Calculated properties

According to r2SCAN, ordered Ba₀.₂Sr₀.₈O (P3̄m1) has a cell volume per atom of 17.8 Å^3/atom.
At the r2SCAN level, Mo₆Ni₁₆Ge₇ (Fm3̄m) shows a cell volume per atom of 12.3 Å^3/atom.
At the r2SCAN level, Sc₂NiGe₆ (Cmmm) shows a cell volume per atom of 17.3 Å^3/atom.
Experimentally, CsPbF3 (Pm-3m) has a volume of 21.77 Å³/atom (diffraction). At the HSE06 level, cesium lead fluoride (Pnma) shows a cell volume per atom of 22.7 Å^3/atom.
At the r2SCAN level, LiPrSi₂O₆ (C2/c) shows a cell volume per atom of 11.6 Å^3/atom.
According to r2SCAN, Al₄TiO₈ (C2/m) has a cell volume per atom of 10.2 Å^3/atom.
According to r2SCAN, TcAl6 (Cmcm) has a cell volume per atom of 15.9 Å^3/atom.
At the r2SCAN level, RbAsN₂ (Cmce) shows a cell volume per atom of 17.5 Å^3/atom.
At the r2SCAN level, CoPt₂Al₆ (Immm) shows a cell volume per atom of 16.3 Å^3/atom.
According to MS2, Ba₄Nb₂O₉ (P2/c) has a cell volume per atom of 17.1 Å^3/atom.
According to r2SCAN, Ca₄CuHf₃O₁₂ (P1̄) has a cell volume per atom of 12.2 Å^3/atom.
At the r2SCAN level, MgAl₂Si₁₀O₂₄ (P1) shows a cell volume per atom of 21.7 Å^3/atom.
At the r2SCAN level, LiY₇Ir₁₆O₄₈ (Cm) shows a cell volume per atom of 12.3 Å^3/atom.
According to r2SCAN+D4, Y₄As₂Se₃ (P3̄m1) has a cell volume per atom of 26.9 Å^3/atom.
According to HSE06, Zn4TeSe2S (I-42m) has a cell volume per atom of 23.6 Å^3/atom.
At the r2SCAN level, BiAlWO₆ (P31c) shows a cell volume per atom of 12.5 Å^3/atom.
At the HSE06 level, AuGa₂₄B₇N₃₂ (P1) shows a cell volume per atom of 10.5 Å^3/atom.
According to rev-vdW-DF2, InTe₂ (P3̄m1) has a cell volume per atom of 30.5 Å^3/atom.
At the r2SCAN level, Sr₃MgGe₅O₁₄ (P321) shows a cell volume per atom of 13.2 Å^3/atom.
At the r2SCAN+rVV10 level, Sn₂GeO₆ (P2₁/c) shows a cell volume per atom of 10.9 Å^3/atom.
At the r2SCAN level, Zr₃Os₂Hg₂ (R3) shows a cell volume per atom of 19.1 Å^3/atom.
At the r2SCAN level, CuGa₃TeS₄ (P1) shows a cell volume per atom of 22.1 Å^3/atom.
At the r2SCAN level, ZrCuSiAs-type LaZnAsO (P4/nmm) shows a cell volume per atom of 19.0 Å^3/atom.
According to r2SCAN, YPtGe (Pnma) has a cell volume per atom of 19.4 Å^3/atom.
According to r2SCAN, MoTe (P6/m) (no spin) has a cell volume per atom of 40.3 Å^3/atom.
At the r2SCAN level, Hf₆Pd₄Pt₃Ge₄As₃ (R3) shows a cell volume per atom of 19.8 Å^3/atom.
At the r2SCAN+rVV10 level, Ba3Mg4Ir4 (I4/mmm) shows a cell volume per atom of 23.3 Å^3/atom.
According to r2SCAN+rVV10, Cs₂MgTiO₄ (Pca2₁) has a cell volume per atom of 18.6 Å^3/atom.
At the r2SCAN level, La₂ScAlO₆ (P2₁/c) shows a cell volume per atom of 12.1 Å^3/atom.
According to r2SCAN, Ba₂₄AgIn₁₆P₃₁ (P1) has a cell volume per atom of 30.6 Å^3/atom.
According to r2SCAN, MgIr5Ag2 (P2/m) has a cell volume per atom of 14.9 Å^3/atom.
At the r2SCAN level, Ti₄Au₂SiC₂ (P6₃/mmc) shows a cell volume per atom of 13.9 Å^3/atom.